First-principles data

[r²SCAN] Mg3BN3 [P63/mmc, #194]: cell volume per atom = 12.4 A^3/atom [lab value: volume 12.46 Å³/atom (diffraction)]
[r²SCAN] RbKNiP2 [Cmcm, #63]: cell volume per atom = 25.2 A^3/atom
[rev-vdW-DF2] NbSiSb [P4/nmm, #129]: cell volume per atom = 18.3 A^3/atom
[r²SCAN] ThPt2Ge2 [P4/nmm, #129]: cell volume per atom = 19.1 A^3/atom
[r²SCAN] Na4BiH [P-6, #174]: cell volume per atom = 29.3 A^3/atom
[r²SCAN] CsNb3O6(SeO3)(TeO3) [P63, #173]: cell volume per atom = 16.0 A^3/atom
[r²SCAN] MgCN2 [R-3m, #166]: cell volume per atom = 10.9 A^3/atom
[r2SCAN+rVV10] BaGe5 [Imma, #74]: cell volume per atom = 23.3 A^3/atom [lab value: volume 23.24 Å³/atom (293 K, diffraction)]
[optB86b-vdW] SbSeI [Pmn21, #31]: cell volume per atom = 34.1 A^3/atom [lab value: SbSeI (Pnma): volume 31.15 Å³/atom (diffraction)]
[r2SCAN+rVV10] LuTe [P63/mmc, #194]: cell volume per atom = 26.9 A^3/atom [lab value: LuTe (Fm-3m): volume 26.48 Å³/atom (diffraction)]
[r²SCAN] Nb4WTe4 [I4/m, #87]: cell volume per atom = 23.8 A^3/atom
[r2SCAN+rVV10] SrGa3 [I41/amd, #141]: cell volume per atom = 22.1 A^3/atom